- Ru₂Am₅O₁₂ (space group C2/m, monoclinic), 99Ru Mössbauer spectroscopy: DFT-r2SCAN isomer shift (IS) at the Ru site relative to Ru metal -0.33 mm/s, e²qQ for Ru 0.30 mm/s, ruthenium electric field gradient (V_zz) 3.88 ×10²¹ V/m², EFG asymmetry parameter η at the Ru site 0.52
- Na2InGa3I6 (space group C2/m): r2SCAN+rVV10 atomic volume 35.3 A^3/atom
- Sr2CaCu4O8 (space group Cmmm): DFT-r2SCAN (remark: elastically unstable) ρ 5.27 g/cm^3
- FeCaB₄ (space group Cmmm, orthorhombic): DFT-r2SCAN (remark: metallic, and in good metals electrons carry most of the heat) bulk-to-shear modulus ratio 0.99, compressional wave velocity 10.2 km s⁻¹, speed of sound (transverse waves) 6.66 km s⁻¹, average speed of sound 7.30 km s⁻¹, T_Debye 1029 K, κ_L,min 2.9 W/m-K
- Y4SbTe7 (space group P-4m2): r2SCAN+rVV10 mean interband ε″ (800–2500 nm) 5.4
- Ir₃Si₇ (space group Im3̄m, cubic): DFT-r2SCAN atomic volume 14.8 A^3/atom
- AgCs₆Cl₅ (space group C2/m, monoclinic): r2SCAN+rVV10 electron effective mass m_n* (density of states) 1.3 m₀, N_c at room temperature 3.7e+19 cm^-3, ΔE to next CB 0.20 eV, hole effective mass 9.5 m₀, hole DOS effective mass 9.5 m₀, valence-band effective DOS at room temperature 7.4e+20 cm^-3
- KMnP (space group P4/nmm): DFT-r2SCAN largest sphere-integrated spin magnetic moment 3.91 μB [experiment: ordered moment 3.96 μB (powder, for Mn, 12 K, neutron diffraction)]
- LaNi9Ge4 (space group I4/mcm): DFT-r2SCAN interband contribution to ε_2 at 0.5 eV 120, interband contribution to ε_2 at 0.75 eV 59, interband contribution to ε_2 at 1 eV 31, interband contribution to ε_2 at 1.25 eV 19, interband contribution to ε_2 at 1.5 eV 16, interband contribution to ε_2 at 2 eV 16
- Ga₂CaO₄ (space group Pna2₁, orthorhombic): DFT-HSE06 calculated band-gap energy 4.87 eV
- Sr₂H₂S (space group P3̄m1, trigonal): r2SCAN + SOC r2SCAN E_g w/ SOC 2.27 eV
- Cu₄Gd₄K₂S₉ (space group C2/m, monoclinic): r2SCAN shifted to the HSE06 gap refractive index n at 13° from [100] (λ = 589 nm) 2.65, n (E ∥ b, λ = 589 nm) 2.70, n at 589 nm along the indicatrix axis 33° from the crystallographic c axis 2.81
- Rh₄FeCuSe₈ (space group F4̄3m, cubic): DFT-r2SCAN (remark: With all its spins parallel, the crystal lies 88 meV per spin above this order in r2SCAN, which is far more than in the model. So its spins don't follow the model, and none of these values can be relied on) avg. spin mag. moment per Fe (own + induced) 4.64 μB
- Hf₄ScN₅ (space group I4/m, tetragonal): DFT-r2SCAN interband contribution to ε_2 at 0.5 eV 74, interband contribution to ε_2 at 0.75 eV 14, interband contribution to ε_2 at 1 eV 5.0, interband contribution to ε_2 at 1.25 eV 2.3, interband contribution to ε_2 at 1.5 eV 1.3, interband contribution to ε_2 at 2 eV 0.55
- PtMnTi₂ (space group P4/mmm, tetragonal): DFT-r2SCAN Ti–Mn nearest-neighbor distance 2.71 Å, Ti–Pt nearest-neighbor distance 2.71 Å
- FeNi3 (space group P4/mmm): DFT-r2SCAN unscreened Drude ħω_p 6.94 eV, unscreened plasma energy (minimum over polarisation directions) 6.24 eV, lowest-energy plasmon 11.70 eV, plasmonic figure of merit −ε′/ε″ at 633 nm 0.34, solar energy absorption of an opaque layer 30 %, T_lum (film thickness 10 nm) 17 %
- La₅B₄N₉ (space group Pbcm, orthorhombic): DFT-HSE06 calculated lowest direct bandgap 2.20 eV, calculated E_gap with SO coupling 2.20 eV
- WCoPt2 (space group I4/mmm): DFT-r2SCAN interband contribution to ε_2 at 3 eV 29, interband contribution to ε_2 at 5 eV 9.4
- Au₂O₆S (space group Pc, monoclinic): DFT-HSE06 calculated band-gap energy 2.63 eV
- Nb₂YSi₂ (space group I4/mmm, tetragonal): DFT-r2SCAN atomic volume 18.8 A^3/atom
- Zn₅Cu₂Sr₅ (space group C2/m, monoclinic): DFT-r2SCAN ρλ along the worst axis 31.6 ×10⁻¹⁶ Ω m²
- IrLuBa₂O₆ (space group Fm3̄m, cubic): DFT-r2SCAN interband contribution to ε_2 at 3 eV 1.7, interband contribution to ε_2 at 5 eV 0.60
- Pu₃Li₄AsS₈ (space group R3̄m, rhombohedral): DFT-r2SCAN absolute value of the spin moment μ_S at the Pu site (SOC included) 4.52 μB, net μ_spin (SOC) 14.55 μB per formula unit
- Zn₃AsAt₃ (space group Pm, monoclinic): r2SCAN+rVV10 VB1–VB2 splitting 0.02 eV
- C₇H₅ON (space group P1̄, triclinic): r2SCAN+rVV10 2p orbital population per C atom (occupied states) 2.7, occupied C 2p band center relative to the valence band maximum -4.81 eV, 1s orbital population per H atom (occupied states) 0.6, occupied H 1s band center relative to the valence band maximum -6.06 eV, 2p orbital population per O atom (occupied states) 4.7, occupied O 2p band center relative to the valence band maximum -4.59 eV
- Al₂Au₄Ag₃ (space group C2/m, monoclinic): DFT-r2SCAN ε_1 at 633 nm -15, ε″(633 nm) 15
- C₈H₆O₅Zn (space group C2/c, monoclinic): r2SCAN+rVV10 m_h* (∥ c) 1.1 m₀, hole mass along the b-axis 2.1 m₀
- Mn₈Ge₂B₃ (space group Pmmn, orthorhombic): DFT-r2SCAN E_f -0.26 eV/atom
- FeBaKF₆ (space group P312, trigonal): DFT-HSE06 calculated lowest direct bandgap 5.46 eV
- GaLaCa₂N (space group P4/mmm, tetragonal): DFT-r2SCAN 4p orbital population per Ga atom (occupied states) 2.9, occupied Ga 4p band center relative to the Fermi level -0.61 eV, 2p orbital population per N atom (occupied states) 4.5, occupied N 2p band center relative to the Fermi level -2.17 eV
- Pt₄Pd₃Ta (space group I4/mmm, tetragonal): DFT-r2SCAN 5d orbital population per Ta atom (occupied states) 3.7, occupied Ta 5d band center relative to the Fermi level -4.04 eV, 4d orbital population per Pd atom (occupied states) 9.3, occupied Pd 4d band center relative to the Fermi level -2.91 eV, 5d orbital population per Pt atom (occupied states) 8.9, occupied Pt 5d band center relative to the Fermi level -3.52 eV
- InBeRbI₄ (space group P2₁/m, monoclinic): r2SCAN+rVV10 mean Bader effective charge Q_B of Rb 0.84 e, mean Bader effective charge Q_B of Be 1.62 e, mean Bader effective charge Q_B of In 0.67 e, mean Bader effective charge Q_B of I -0.78 e